* YBiO4 (space group I41/amd): MACE-MPA-0 (machine-learned potential) (remark: doubtful: the cell is unstable against strain in DFT) K<sub>0</sub> 98 GPa
* monoclinic Al<sub>2</sub>TaC<sub>2</sub> (space group #15): DFT-HSE06 θ<sub>D</sub>^el 495.6 K
* cubic CuBr<sub>2</sub> (copper(II) bromide) (space group #205): DFT-r2SCAN (remark: doubtful) volume 21.9 Å³ per atom; vs experiment: CuBr2 (C2/m): volume 25.58 Å³/atom (293 K, diffraction)
* tetragonal MnFePtNi<sub>5</sub> (space group #123): PBEsol+DMFT theoretical E<sub>gap</sub> 0.00 eV